Calculated properties

r2SCAN meta-GGA gives cubic Y₃InN (Pm3̄m, No. 221) a mean atomic volume of 22.2 Å3/atom. r2SCAN meta-GGA gives kesterite CZTSe (I4̄, No. 82) a K_0 of 64 GPa. r2SCAN meta-GGA gives K2PdF5 (P4/mmm) a heat of formation of -2.33 eV atom⁻¹. Measurements on Er3Cu4Ge4 (Immm) find a volume of 17.19 Å³/atom (diffraction). r2SCAN meta-GGA predicts that orthorhombic Er₃Cu₄Ge₄ (Immm, No. 71) has a mean atomic volume of 17.0 Å3/atom. HSE06 hybrid DFT gives orthorhombic Cd₂ZnO₃ (Imm2, No. 44) a computed E_g (direct) of 1.27 eV, a computed band gap in the presence of spin-orbit coupling of 1.27 eV, a ρ of 6.37 g cm⁻³ and an energy relative to the most stable decomposition products of 40 meV atom⁻¹. time-dependent r2SCAN predicts that orthorhombic Hf₂VFeAl₂ (Amm2, No. 38) has a main EELS peak energy (TDDFT) of 18.3 eV. r2SCAN meta-GGA gives rhombohedral Ti₃Ni₂Zn₃ (R3̄m, No. 166) a ρ of 6.85 g cm⁻³, an energy relative to the most stable decomposition products of 53 meV atom⁻¹, a cohesive energy of 3.77 eV atom⁻¹ and a DOS at E_F of 0.48 per eV per atom. r2SCAN+rVV10 gives triclinic SiAsS (P1̄, No. 2) a heat of formation of -0.36 eV atom⁻¹. G0W0@r2SCAN predicts that tetragonal ordered AgIn₀.₅Ga₀.₅Se₂ (I4̄, No. 82) has a G₀W₀ conduction-band complexity factor of 0.9, an electron effective mass m* from single-shot GW along the axis of smallest mass of 0.11 mₑ, a G0W0 electron effective mass along the heaviest direction of 0.11 mₑ, an assured G₀W₀ conduction-band complexity factor of 0.9 and an assured electron DOS mass m_de from one-shot GW of 0.11 mₑ. r2SCAN meta-GGA gives the (211) facet of tetragonal Nb₃B₂ (P4/mbm, No. 127) a surface formation energy of 3.13 J/m^2. the Boltzmann equation for a metal (on r2SCAN's electron-phonon coupling, with PBEsol's spin-orbit correction) predicts that orthorhombic Sc₂SbS (Pnma, No. 62) has a conduction-electron mean free path at 300 K calculated with r2SCAN plus any correction for spin-orbit interaction of 8.4 nm, a r2SCAN electron-phonon resistivity at 300 K, SOC-corrected where applicable of 43.84 μΩ-cm, a r2SCAN square-wire resistivity ρ (w = 8 nm, T = 300 K, any SOC correction included) of 65.4 μΩ-cm, a τ_Drude(300 K) of 22.3 fs, a ρ_max/ρ_min over directions (r2SCAN, SOC-corrected where applicable) of 2.80 and a lowest principal value of ρ_e-ph at 300 K from r2SCAN with any correction for spin-orbit interaction of 33.55 μΩ-cm. r2SCAN with the gap of HSE06, with independent particles predicts that ferroelectric orthorhombic hafnia has an imaginary part of the film's refractive index at 193 nm of 0.05 and a film n at 193 nm of 2.74.